We ran PBE on Mg6Zn3CdO10 (Pm) and found that its effective mass of electrons is 0.28 m0.
When neutral interstitial O in YLuTa<sub>2</sub>O<sub>8</sub> (C2) (periodic cell with 24 atoms) is calculated with PBE, the largest host-atom relaxation distance is 0.556 Å.
When bulk AlP (F-43m) is measured, the band gap is 2.45 eV (300 K). When AlP(0001) surface (R-3m) (6.6 Å thin film) is calculated with HSE06, the calculated bandgap is 3.0 eV.
We ran PBE on the (110) surface of orthorhombic NiGe (Pnma) (8.7 Å film) and found that its DOS near E<sub>F</sub> (about ±0.2 eV) is 0.416 states/eV per atom.
When Li<sub>2</sub>NbBiO<sub>6</sub>(11-20) surface (R-3) (10.4 Å thin film) is calculated with PBEsol, the average nearest-neighbor distance is 1.949 Å, the height difference between the highest and lowest nuclei in the film is 9.723 Å and the shortest interatomic distance is 1.770 Å.
When MgCdZn<sub>4</sub>S<sub>4</sub>Se<sub>2</sub> (C222) is calculated with GLLB-SC, the effective mass of electrons is 0.19 m0.
We ran LDA on FeCoSi<sub>2</sub>(100) surface (P2<sub>1</sub>) (4.4 Å thin film) and found that its maximum site-projected spin moment is 1.842 μB.
When NbSnO<sub>4</sub> (P-4m2) is calculated with MACE-MPA-0 (machine-learned potential), the volume per atom is 12 A^3/atom.
We ran PBEsol on ZrCoH<sub>3</sub>(010) surface (Cmcm) (5.1 Å thin film) and found that its height difference between the highest and lowest nuclei in the film is 4.114 Å and its shortest interatomic distance is 1.536 Å.
When GeSiO<sub>4</sub> (C222<sub>1</sub>) is calculated with r2SCAN, the volume per atom is 14 A^3/atom.
When a neutral vacancy on the Ni sublattice (site 2 of 2) in CoNi<sub>3</sub>Si<sub>8</sub> (Cmmm) (pure-element reservoirs, 24-atom supercell) is calculated with PET-OMat-S (machine-learned potential), the E<sub>f</sub> is 2.6 eV.
When Ti<sub>3</sub>Co<sub>3</sub>SiGe<sub>2</sub> (P-6) is calculated with PBEsol, the net spin moment is 0.0 Bohr magnetons per atom.
We ran PBE on CuRu<sub>3</sub>(111) surface (Pm-3m) (4.3 Å thin film) and found that its vacuum work function is 5.1 eV.
When GaAlO3 (alloy, R-3c) is measured, the band gap is 6.45 eV (film, XPS energy-loss onset). When GaAlO<sub>3</sub>(0001) surface (R-3) (8.9 Å thin film) is calculated with PBE, the calculated lowest direct bandgap is 3.525 eV.
We ran PBEsol on SiGe (Cm) and found that its a-axis lattice constant is 13.02 Å, its b lattice parameter is 3.933 Å, its lattice parameter c is 11.11 Å, its D<sub>calc</sub> is 3.899 g/cm³, its average nearest-neighbor distance is 2.382 Å and its lattice parameter β (conventional cell) is 115.2 degrees.
When the (111) surface of Na2O (Fm-3m) (9.6 Å film) is calculated with PBE, the surface energy per unit area is 0.4 J m⁻².
We ran rev-vdW-DF2 on neutral antisite Sb on the Bi sublattice in Y<sub>4</sub>Bi<sub>3</sub>Sb (Pm-3m) (pure-element reservoirs, 32-atom supercell) (remark: doubtful: it includes the strain energy of another functional's geometry) and found that its E<sub>f</sub> is -0.5 eV.
We ran MS2 on HfSnGe<sub>2</sub>O<sub>8</sub> (I-4m2) (remark: doubtful: it includes the strain energy of another functional's geometry) and found that its formation energy is -2.1 eV per atom.
When Te<sub>2</sub>TiO<sub>6</sub> (P2<sub>1</sub>/c) is calculated with PBEsol, the Ti–neighbour distance averaged over the 6 closest atoms is 1.956 Å.
When Al<sub>2</sub>AsSb(100) surface (P-4m2) (6.4 Å thin film) is calculated with PBE, the surface energy per unit area is 0.6 J m⁻².
We ran r2SCAN on PaC2 (I4/mmm) and found that its volume per atom is 13 A^3/atom.
Measurements on Ga2Te5 (I4/m) find a smallest direct gap of 1.36 eV (film, optical absorption corrected for scattering). When Ga<sub>2</sub>Te<sub>5</sub> (I4/m) is calculated with PBEsol, the calculated bandgap is 0.7 eV.
We ran PBE on the (010) surface of InS (Pnnm) (16.0 Å film) and found that its vacuum work function is 4.4 eV.
In the lab, PtS2 (P-3m1) shows a formation enthalpy of -108.8 kJ/mol. When PtS<sub>2</sub> (P-3m1) is calculated with PET-MAD-S 1.6+D3(BJ) (machine-learned potential) (remark: doubtful: it relaxed to a cell whose proportions differ from the given one's by over 8%), the formation energy is -0.5 eV per atom.
When WMoGe<sub>2</sub>Si<sub>2</sub>(100) surface (Cmmm) (4.7 Å thin film) is calculated with PBE, the surface energy per unit area is 1.8 J m⁻².
We ran PBE on β1-Cu<sub>3</sub>Al(110) surface (6.2 Å thin film) and found that its vacuum work function is 4.7 eV.
We ran GLLB-SC on the (11-20) surface of In2GaP3 (P3m1) (6.1 Å film) and found that its calculated bandgap is 1.4 eV.
When Ge<sub>2</sub>Se<sub>3</sub>S (Cm) is calculated with PBE+D3(BJ), the Se–neighbour distance averaged over the 2 closest atoms is 2.389 Å and the S–neighbour distance averaged over the 2 closest atoms is 2.257 Å.
When a Cl-on-S substitution (site 2 of 3) in Zn<sub>5</sub>S<sub>3</sub>Se<sub>2</sub> (Cm) (sublattice concentration 1/9) is calculated with PBEsol, the a-axis lattice constant is 6.754 Å, the b lattice parameter is 3.899 Å, the lattice parameter c is 16.07 Å, the average bond length at the dopant site (4 nearest neighbors) is 2.559 Å and the lattice volume change on a per-atom basis is 2.542 %.
We ran PBE on a N-on-O substitution (3-fold site) in SnSiO<sub>4</sub> (Cmmm) (sublattice concentration 1/16) and found that its a-axis lattice constant is 6.351 Å, its b lattice parameter is 6.535 Å, its lattice parameter c is 2.985 Å, its mean distance between the dopant and the closest atom is 1.798 Å and its lattice volume change on a per-atom basis is 1.014 %.
When neutral antisite Al on the S sublattice (next to 3 Al and 1 Li) in LiAlS<sub>2</sub> (P3m1) (periodic cell with 36 atoms) is calculated with PBE+D4, the cell spin magnetic moment is 0.999 μB and the maximum site-projected spin moment is 0.084 μB.
We ran PBE on a sheet of TiSnS<sub>2</sub>Se<sub>2</sub> (Cm) (3L) (remark: doubtful) and found that its vacuum work function is 5.9 eV.